Calculations on GaIn5P6 (space group P31m) with PBE+D3 (remark: doubtful: it includes the strain energy of another functional's geometry) yield an E_form of -0.3 eV/atom. Calculations on substitutional Ge on the Sn site in SnCu2Ag (space group P-6m2) (1 out of 8) with PET-OMat-S (machine-learned potential) yield a ΔE_sub of 0.2 eV. With SevenNet-0 (machine-learned potential), we obtain for ordered Mg1.5Cd0.5HF3 (space group C2/m) a θD from the mean sound velocity of 371.0 K. With LAK, we obtain for Ga2InP3 (space group Cm) a calculated largest spacing between adjacent energy levels near the Fermi level of 1.921 eV and a calculated energy gap between occupied and unoccupied states of 1.921 eV. With GGA-PBEsol, we obtain for Be6TeS5 (space group Cm) an E_form of -0.9 eV/atom. With GGA-PBEsol, we obtain for cubic ZrBaO3 (space group Pm-3m) a GH of 100.3 GPa, an E_VRH of 249.1 GPa, an elastic constant C11 of 319.8 GPa, an elastic constant C12 of 81.43 GPa, an elastic constant C44 of 89.35 GPa and a νH of 0.242. As measured, ZrBaO3 (Pm-3m) has a shear modulus of 97.2 GPa (polycrystal, 96% dense, 298 K), a Young's modulus of 243 GPa and a Poisson's ratio of 0.237 (polycrystal, 96% dense, 298 K). With rev-vdW-DF2, we obtain for substitutional Bi on the Zn site in ZnSiPAs (space group R3m) (1 out of 7) a ΔE_sub of 2.0 eV. With PET-MAD-S 1.6 (machine-learned potential), we obtain for WHfN2 (space group P-6) a mean atomic volume of 12 A^3/atom. With PBEsol+D3(BJ), we obtain for a free-standing 2D crystal of epsilon-InSe (2-layer slab) a conduction band minimum below the vacuum level of 4.7 eV. Experimentally, InSe (layered, R3m) has an electron affinity of 4.45 eV (few layers). With SCAN, we obtain for a neutral Pd vacancy in PdSeS (space group Pca2_1) (supercell size: 24 atoms) a D(E) averaged from about 0.4 eV below to about 0.4 eV above EF of 0.248 states/eV per atom. Calculations on the (110) surface of GaLiS2 (space group I-42d) (6.0 Å thin film) with optB88-vdW (remark: doubtful: it includes the strain energy of another functional's geometry) yield a surface energy of 0.7 J/m^2. Calculations on the (100) surface of Mo2WNb2 (space group C2/m) (6.5 Å thin film) with GGA-PBEsol yield a surface energy of 3.1 J/m^2. With Stillinger-Weber (force field), we obtain for HgCd5S3TeSe2 (space group Pm) a mean atomic volume of 27 A^3/atom. Calculations on a neutral Lu vacancy in LuGaO3 (space group C2/m) (30-atom cell) with GGA-PBEsol yield a calculated largest spacing between adjacent energy levels near the Fermi level of 2.698 eV and a calculated energy gap between occupied and unoccupied states of 0.000 eV. With GGA-PBEsol, we obtain for the (001) surface of open-framework Si (Si24) (slab thickness 6.3 Å, H-passivated) a conduction band minimum below the vacuum level of 3.9 eV. With MACE-MPA-0 (machine-learned potential), we obtain for substitutional N on the O site (site 1 of 4) in Sn2ZrBa3O9 (space group P4/mmm) (1 out of 18) a ΔE_sub of 4.7 eV. Calculations on a (11-20) film of AgAl3 (about 10 Å thick, with Zn for the outermost Ag) with r²SCAN yield a D(E) averaged from about 0.2 eV below to about 0.2 eV above EF of 0.438 states/eV per atom. Calculations on Al substituting for Ge (next to 1 Ge and 3 Si) in Ge3Si (space group P63mc) (under -1.6% of biaxial strain in the (0001) plane, 1 in 24) with GGA-PBEsol yield a ΔE_sub of 0.5 eV. Calculations on the (010) surface of M-type TaYO4 (16.6 Å thin film) with BLYP yield a conduction band minimum below the vacuum level of 3.2 eV. Calculations on Y3LiS3Te2 (space group P-62m) with GGA-PBE yield a hole effective mass (harmonic mean over directions) of 0.625 m_0, an elastic constant C11 of 46.44 GPa, an elastic constant C12 of 37.99 GPa, an elastic constant C13 of 17.76 GPa, an elastic constant C33 of 48.24 GPa and an elastic constant C44 of -0.28 GPa. Calculations on ordered Ga0.2Al0.8P (space group I-4) with GGA-PBEsol (remark: doubtful) yield an average electron effective mass of 0.33 m_0. With GGA-PBEsol, we obtain for Ca2SbCl (space group P3m1) (remark: doubtful) a hole effective mass (harmonic mean over directions) of 0.781 m_0. With GGA-PBEsol, we obtain for the (001) surface of TaNb2C3 (space group Immm) (9.5 Å film) a D(E) averaged from about 0.2 eV below to about 0.2 eV above EF of 0.379 states/eV per atom. With BLYP, we obtain for HfTa2NbC4 (space group Cmmm) a D(E) averaged from about 0.4 eV below to about 0.4 eV above EF of 0.315 states/eV per atom.